When the (100) surface of LaSi2TaO8 (I-4m2) (10.3 Å film) is calculated with HSE06@PBE, the calculated Eg^dir is 5.012 eV.

We ran GGA-PBE on a Co2GeS2Se(001) slab (P2_1) (t_film = 11.1 Å) and found that its calculated Eg^dir is 0.267 eV.

When a freestanding sheet of γ-GaSe (R3m) (thickness 1 layer) is calculated with r2SCAN+D3(BJ), the calculated Eg^dir is 2.633 eV. In experiments on GaSe (R3m), the band gap is 3.5 eV (film, doped, 1 layer, 77 K, Scanning tunnelling spectroscopy).

When an ordered PbSe0.5Te0.5(11-20) slab (R-3m) (t_film = 8.9 Å) is calculated with HSE06 hybrid DFT, the calculated Eg^dir is 1.452 eV. When bulk PbSe0.5Te0.5 (alloy, Fm-3m) is measured, the band gap is 0.3 eV (300 K, optical gap).

We ran HSE06@PBE on a freestanding sheet of ordered In0.5Ga0.5Se (P3m1) (3-layer) and found that its calculated Eg^dir is 1.461 eV.

We ran r2SCAN meta-GGA on SnGeTe2 (Cm) and found that its calculated Eg^dir is 0.340 eV.

When Al3PAs2 (I-4m2) is calculated with HSE06 hybrid DFT, the calculated Eg^dir is 2.541 eV.

We ran HSE06 hybrid DFT on a (111) thin film of Cs2GeCl6 (approx. thickness 11 Å, Ag instead of the outermost Cs) and found that its calculated Eg^dir is 2.844 eV.

When a NaBiO2(001) slab (C2/c) (t_film = 9.6 Å) is calculated with HSE06@PBE, the calculated Eg^dir is 2.999 eV.

We ran GGA-PBE on an ordered InP0.5Sb0.5(11-20) slab (P3m1) (t_film = 6.7 Å) and found that its calculated Eg^dir is 1.100 eV.

When a rutile GeO2(101) slab (P4_2/mnm) (t_film = 12.1 Å) is calculated with HSE06@PBE, the calculated Eg^dir is 3.633 eV. In the lab, bulk GeO2 (rutile, P42/mnm) shows a band gap of 4.68 eV.

When an alpha-Al2O3(10-11) slab (R-3c) (t_film = 6.0 Å) is calculated with r2SCAN+D3(BJ), the calculated Eg^dir is 6.070 eV. When bulk Al2O3 (α, R-3c) is measured, the band gap is 8.7 eV (single crystal).

We ran optB86b-vdW on InS (P6_3/mmc) and found that its calculated Eg^dir is 0.750 eV. When InS (orthorhombic, Pnnm) is measured, the smallest direct gap is 2.58 eV (single crystal, 10 K, optical absorption).

We ran DFT-LDA on a sheet of MoWS4 (C2/m) (2 layers) and found that its calculated Eg^dir is 1.638 eV. Experimentally, bulk Mo0.5W0.5S2 (alloy, P63/mmc) has a smallest direct gap of 1.86 eV (300 K, A exciton transition energy, exciton binding not added).

We ran PBE+rVV10L on a freestanding sheet of BiSbS3 (C2/m) (2-layer) and found that its calculated Eg^dir is 0.796 eV.

When a BaTe3(100) slab (P-42_1m) (t_film = 15.8 Å) is calculated with GGA-PBE, the calculated Eg^dir is 1.003 eV.